{"formula": "3R-MoSSe", "sg": "R3m", "case": "-1.5% biaxial strain in the (0001) plane", "xc": "evGW0@PBEsol", "remark": "doubtful: the step to a band edge, which was taken from another method's bands, may not hold here", "calculated Eg [eV]": 1.34, "experiment": "MoSSe (P3m1): optical gap = 1.68 eV (film, 1 layer, photoluminescence)"}
{"formula": "Ba3CaTe4", "sg": "Cmmm", "case": "+1% biaxial strain in the (001) plane", "xc": "r2SCAN0", "calculated direct gap Eg,dir [eV]": 3.186}
{"formula": "Ba4Se2STe", "sg": "Pmmm, no. 47", "xc": "r2SCAN", "remark": "doubtful", "electron effective mass [m0]": 0.42}
{"formula": "SnGeSeTe", "sg": "R3m, no. 160", "xc": "TASK", "calculated Eg [eV]": 0.85}
{"formula": "Y3LuNi4Sb4", "sg": "P-43m, no. 215", "xc": "r2SCAN", "κl,avg (300 K) [W/(m·K)]": 5.854, "directionally averaged lattice thermal conductivity at 300 K without isotope scattering [W/(m·K)]": 5.944}
{"formula": "Sc4PdHg", "sg": "P4/mmm", "xc": "TM", "atomic volume [Å^3/atom]": 21.3}
{"formula": "V2Ni", "sg": "Fmmm, no. 69", "case": "under biaxial strain of +1% in the (010) plane", "xc": "r2SCAN", "remark": "without LO-TO splitting", "highest-frequency Γ mode without LO–TO splitting [1/cm]": 289}
{"formula": "Al6N5As", "sg": "P31m, no. 157", "xc": "PBEsol", "electron effective mass [m0]": 0.26}
{"formula": "BaSrCu2S2F2", "sg": "P4mm, no. 99", "case": "+3.6% shear deformation between [110] and [001]", "xc": "PBEsol", "static εr": 13.5}
{"formula": "PdTe2", "sg": "Pnnm, no. 58", "case": "same cell size and shape as NiTe2", "xc": "LAK", "average DOS within approximately ±0.2 eV of the Fermi level [states/eV per atom]": 0.502}
{"formula": "Cd2Be2S3Se", "sg": "R3m, no. 160", "case": "[1-100] axis strained uniaxially by -0.5%", "xc": "r2SCAN", "atomic volume [Å^3/atom]": 20.3}
{"formula": "MoN2", "sg": "P63/mmc, no. 194", "xc": "r2SCAN", "a [Å]": 2.915, "cell parameter along the c axis [Å]": 7.725, "mass density [g/cm³]": 7.240, "average nearest-neighbor distance [Å]": 1.618, "shortest N–neighbor distance in the first coordination shell [Å]": 1.381, "longest center-to-vertex distance in the N coordination polyhedron [Å]": 1.381}
{"formula": "ScO2", "sg": "C2/m, no. 12", "case": "[100] axis strained by +3%, remaining dimensions unchanged", "xc": "optB88-vdW", "calculated direct gap Eg,dir [eV]": 3.228}
{"formula": "InAl2N3", "sg": "P-3m1, no. 164", "case": "[1-100] axis strained uniaxially by +3%", "xc": "PBEsol", "calculated Eg [eV]": 2.28}
{"formula": "CuHg2AlTe4", "sg": "Cm, no. 8", "xc": "MACE-MPA-0 (machine-learned potential)", "bulk modulus B [GPa]": 38}
{"formula": "InGaSSe", "sg": "R3m, no. 160", "xc": "PBEsol on HSE06 bands + spin-orbit coupling", "hole mobility in the ab plane at 300 K [cm2/V·s]": 28.02, "μh,c (300 K) [cm2/V·s]": 181.7, "average hole mobility in the strained plane at 300 K [cm2/V·s]": 28.02, "μh,⊥ (⊥ to strained plane, T = 300 K) [cm2/V·s]": 181.7}
{"formula": "Ta2O5", "sg": "Pmmn", "case": "+4.5% biaxial strain in the (001) plane, other dimensions held", "xc": "r2SCAN", "maximum zone-centre vibrational frequency of the computational cell [1/cm]": 832.1, "ΔE vs. the undeformed cell [meV atom⁻¹]": 89.61, "average in-plane stress (σxx + σyy)/2 (tensile > 0) [GPa]": 20.75}
{"formula": "MoNbPd4", "sg": "Pmmm, no. 47", "xc": "PET-OMAD-S (machine-learned potential)", "bulk modulus B [GPa]": 225}
{"formula": "Tl2LiIrCl6", "sg": "I4/m, no. 87", "xc": "HSE06", "bulk modulus B [GPa]": 25}
{"formula": "TiCuGa2", "sg": "C2/m, no. 12", "xc": "PBEsol", "atomic volume [Å^3/atom]": 14.0}
{"formula": "Mg3ZnSe4", "sg": "P-43m, no. 215", "case": "under an applied pressure of 10 GPa", "xc": "r2SCAN", "atomic volume [Å^3/atom]": 22.0}
{"formula": "BeHgGeTe4", "sg": "I-4", "xc": "PBEsol+D3(BJ)", "calculated direct gap Eg,dir [eV]": 0.370}
{"formula": "YTlSSe", "sg": "P-6m2, no. 187", "xc": "HSE06", "remark": "without LO-TO splitting", "highest-frequency Γ mode without LO–TO splitting [1/cm]": 287}
{"formula": "VMnF6", "sg": "R-3", "xc": "PBEsol", "remark": "not the ground state", "atomic volume [Å^3/atom]": 13.8}
{"formula": "Ti4Pt4In2BiSb", "sg": "I-4, no. 82", "xc": "PBEsol", "remark": "doubtful", "electron effective mass [m0]": 0.67}
{"formula": "In2SnS", "sg": "I-42d, no. 122", "xc": "PBEsol", "frequency of the lowest Γ-point optical mode (negative values denote imaginary frequencies) [1/cm]": 36.76}
{"formula": "LuInNb2O8", "sg": "Cm", "xc": "PBEsol", "remark": "without LO-TO splitting", "highest-frequency Γ mode without LO–TO splitting [1/cm]": 866}
{"formula": "stannite Cu2ZnGeSe4", "case": "+1.8% shear deformation between [001] and [100]", "xc": "CHGNet 0.3.0+D3(BJ) (machine-learned potential)", "ΔE vs. the undeformed cell [meV atom⁻¹]": 0.141, "shear component of the stress tensor [GPa]": 0.140}
{"formula": "Y4Au3Li", "sg": "P4/mmm", "case": "-2.4% biaxial strain in the (001) plane", "xc": "PET-OMat-S (machine-learned potential)", "ΔE vs. the undeformed cell [meV atom⁻¹]": 7.101, "average in-plane stress (σxx + σyy)/2 (tensile > 0) [GPa]": -1.961}
{"formula": "YInOSe2", "sg": "P4/nmm", "xc": "PBEsol", "frequency of the lowest Γ-point optical mode (negative values denote imaginary frequencies) [1/cm]": 25.23}
{"formula": "Au2PdZn", "sg": "P4/mmm, no. 123", "xc": "PBEsol", "frequency of the lowest Γ-point optical mode (negative values denote imaginary frequencies) [1/cm]": 74.77}
{"formula": "Sc3RuCu2", "sg": "P4/mmm, no. 123", "xc": "vdW-DF2", "average DOS within approximately ±0.2 eV of the Fermi level [states/eV per atom]": 0.722}